First-principles data

formula, symmetry, system, method, remark, result, experimental value
calcium lead oxide CaPb₂₃O₂₄, Amm2, -, HSE06+D3, -, calculated band gap 1.86 eV, -
InTe, Fm-3m, (111) surface, r2SCAN+rVV10, -, work function 4.12 eV, -
Ca3Au4, R-3, (14-50) surface, DFT-r2SCAN, -, surface energy 0.72 J/m², -
lead titanium oxide PbTiO₃, Pbam, (021) face, DFT-r2SCAN, about 0.3 eV less on a face of like energy; the crystal distorts in a learned potential, semilocal electron affinity 4.38 eV; semilocal ionisation energy 6.27 eV, PbTiO3 (P4mm): ionisation energy = 6.9 eV (valence band maximum relative to vacuum)
GaAgP₂Se₆, Pbca, -, r2SCAN+rVV10, -, energy of formation -0.28 eV per atom, -
V₅Li₉Si₂O₁₆, P1̄, -, r2SCAN+U, -, net moment 0.00 μB per atom, -
zirconium titanium nitride Zr₅TiN₆, C2/m, isolated Mn solute atom, DFT-r2SCAN, -, heat of solution of Mn -0.60 eV; heat of solution of Mn at saturation -0.29 eV; change of volume by one atom of Mn 2.5 Å³, -
scandium zirconium oxide Sc₃ZrO, P4/mmm, (100) face, "the study of a molecule's splitting in DFT (r2SCAN, on a path from the gas that only a learned potential relaxed)", on the ScZr side of (100), barrier to splitting gaseous NH3 in r2SCAN 0.00 eV, -
Sn₂Ge₂O₇, C2, -, DFT-r2SCAN, -, net moment 0.00 μB per atom, -
GaCuSeS, I2₁2₁2₁, -, DFT-HSE06, -, calculated least direct gap 1.74 eV; calculated band gap with spin-orbit coupling 1.72 eV, "GaCuSeS (I-42d): band gap = 2.08 eV (experimental value quoted from Samanta), optical gap = 1.92 eV (absorption)"
ScTi2N2, Immm, (103) surface, DFT-r2SCAN, -, adsorption energy of F by r2SCAN -2.782 eV, -
gallium molybdenum oxide Ga₂MoO₆, P4₂/mnm, -, r2SCAN+rVV10, with most of the surface rearranged, mean surface energy of the equilibrium shape 1.00 J/m²; share of the equilibrium shape on its main form of face 42 %; flatness of the equilibrium shape 1; elongation of the equilibrium shape 1.55; sphericity of the equilibrium shape 0.90; formation energy of a 5 nm particle -1.985 eV per atom, -
La₂Ni intermetallic, C2/m, -, DFT-r2SCAN, -, volume 28.2 Å³ per atom, -
CrGa15Bi8P8, C2, (011) surface, r2SCAN+rVV10, -, surface energy 0.71 J/m², -
double perovskite Ca₃TeO₆, -, -, r2SCAN+rVV10, -, Fröhlich coupling α of the electrons 2.51; binding of the electrons' large polaron 161.0 meV; mass of the electrons' large polaron 0.973 mₑ; static permittivity behind the polarons 13.2; mean energy of the longitudinal polar phonons 62 meV, -
Cd₁₆Mg₇BaSe₁₆S₈, Pm, -, HSEsol, -, calculated band gap with spin-orbit coupling 2.22 eV; density 4.71 g/cm³; energy above competing phases 63 meV/atom, -